Calculated properties

PET-OMat-S (machine-learned potential) run on In₂AlGa₅As₈ [Cm, no. 8] finished: volume = 25.2 Å³ per atom
DFT-PBEsol run on PdPtTe₂ [P-3m1, no. 164] finished: volume = 21.2 Å³ per atom
DFT-PBEsol run on ordered CaSe₀.₅Te₀.₅ [R3m, no. 160] finished: volume = 38.5 Å³ per atom
PET-OMat-S (machine-learned potential) run on NbNiAl2 [I-4m2] finished: volume = 14.8 Å³ per atom
DFT (r2SCAN) run on α-Hf finished: volume = 22.2 Å³ per atom [measured: volume = 22.35 Å³/atom (diffraction)]
DFT-PBEsol run on CdMgZn₂S₃Se [Cm, no. 8] finished: volume = 22.1 Å³ per atom
DFT-PBE run on monoclinic Nb₆C₅ [C2/m, no. 12] finished: volume = 12.2 Å³ per atom [measured: volume = 12.00 Å³/atom (diffraction)]
rigid-ion Morse (force field) run on columbite TiO₂ finished: volume = 10.4 Å³ per atom [measured: TiO2 (P42/mnm): volume = 10.41 Å³/atom (diffraction)]